Within DFT (r2SCAN), GdTiO$_{3}$ in Pnma is found to have an average volume per atom of 12 Å^3/atom.
Within DFT (r2SCAN), MgBe(SO$_{4}$)$_{2}$ in P$\bar{4}$ is found to have an average volume per atom of 14 Å^3/atom.
Within DFT (r2SCAN), Na$_{2}$ZnF$_{4}$ in P2/c is found to have an average volume per atom of 14 Å^3/atom.
In the lab, NiMn2O4 (Fd-3m) shows a volume of 10.77 Å³/atom (diffraction). inverse spinel nickel manganite in Imma was studied in PBE+U, where its average volume per atom equals 11 Å^3/atom.
Within r2SCAN+rVV10, Ba$_{2}$SbBr in R$\bar{3}$m is found to have an average volume per atom of 42 Å^3/atom.
Experiment gives Ag5Ba2LaS6 (C2/m) a volume of 23.47 Å³/atom (diffraction). Ag$_{5}$Ba$_{2}$LaS$_{6}$ in C2/m was studied in DFT (PBE), where its average volume per atom equals 24 Å^3/atom.
V2Be2CN2 in P-3m1 was studied in r2SCAN+rVV10, where its average volume per atom equals 8 Å^3/atom.
Within DFT (r2SCAN), magnesium tetraphosphide in P2$_{1}$/c is found to have an average volume per atom of 20 Å^3/atom.
Within r2SCAN+U, Ni$_{4}$Mn$_{5}$F$_{18}$ in P4$_{2}$/mnm is found to have an average volume per atom of 12 Å^3/atom.
Within DFT (r2SCAN), La(AsF$_{6}$)F$_{2}$ in C2/c is found to have an average volume per atom of 18 Å^3/atom.
Within DFT (r2SCAN), MgBeSiO4 in I-4 is found to have an average volume per atom of 10 Å^3/atom.
Sc3Zr3CoBi2 in P-62m was studied in DFT (LDA), where its average volume per atom equals 21 Å^3/atom.
Experiment gives LaOF (R-3m) a volume of 15.96 Å³/atom (diffraction). lanthanum oxide fluoride in P4$_{2}$/mmc was studied in DFT (r2SCAN), where its average volume per atom equals 16 Å^3/atom.
Within DFT (r2SCAN), Hf$_{5}$CoIn$_{3}$ in P6$_{3}$/mcm is found to have an average volume per atom of 21 Å^3/atom.
In experiments on SnCl2 (Pnma), the volume is 26.49 Å³/atom (diffraction). Within r2SCAN+rVV10, tin dichloride in P2$_{1}$/c is found to have an average volume per atom of 30 Å^3/atom.
LiMoO$_{2}$ in P$\bar{1}$ was studied in DFT (r2SCAN), where its average volume per atom equals 9 Å^3/atom.
Within r2SCANh, Li$_{7}$Ge$_{2}$O$_{6}$F$_{3}$ in Cmc2$_{1}$ is found to have an average volume per atom of 10 Å^3/atom.
Within r2SCAN+rVV10, Tl2CaTe2 in R-3m is found to have an average volume per atom of 34 Å^3/atom.
Within DFT (r2SCAN), Mg$_{4}$RhPt$_{3}$ in P4/mmm (spin polarization neglected) is found to have an average volume per atom of 15 Å^3/atom.
Cs3BAs2 in C2/c was studied in DFT (r2SCAN), where its average volume per atom equals 40 Å^3/atom.
Experimentally, NbBr4 (C2/m) has a volume of 28.93 Å³/atom (298 K, diffraction). Within r2SCAN+D4, niobium(IV) bromide in Cc is found to have an average volume per atom of 29 Å^3/atom.
Within r2SCAN+rVV10, FeSc$_{2}$CrN$_{4}$ in C2 is found to have an average volume per atom of 10 Å^3/atom.
Experiment gives K2S (Fm-3m) a volume of 33.65 Å³/atom (diffraction). Within DFT (r2SCAN), dipotassium monosulfide in P6$_{3}$/mmc is found to have an average volume per atom of 28 Å^3/atom.
Within DFT (r2SCAN), ZnVO$_{3}$ in Pnma is found to have an average volume per atom of 12 Å^3/atom.
When Sc3InN (Pm-3m) is measured, the volume is 17.60 Å³/atom (diffraction). antiperovskite Sc$_{3}$InN was studied in DFT (PBE), where its average volume per atom equals 18 Å^3/atom.
Within hybrid DFT (HSE06), KTlMg2F6 in Fm-3m is found to have an average volume per atom of 13 Å^3/atom.
Within r2SCAN+rVV10, RbAgCdSe$_{2}$ in I$\bar{4}$m2 is found to have an average volume per atom of 27 Å^3/atom.
KIr$_{2}$Cd$_{3}$In$_{6}$ in P6/mmm was studied in DFT (r2SCAN), where its average volume per atom equals 24 Å^3/atom.
NaLa$_{5}$S$_{8}$ in I$\bar{4}$ was studied in DFT (r2SCAN), where its average volume per atom equals 24 Å^3/atom.
Rh$_{4}$PbBiSb$_{2}$ in Pm was studied in DFT (r2SCAN), where its average volume per atom equals 20 Å^3/atom.
LaYAl$_{2}$O$_{6}$ in Pmn2$_{1}$ was studied in DFT (PBE), where its average volume per atom equals 11 Å^3/atom.
Experiment gives As (R-3m) a volume of 21.33 Å³/atom (78 K, diffraction). Within DFT (PBE), arsenic in I4$_{1}$/amd is found to have an average volume per atom of 20 Å^3/atom.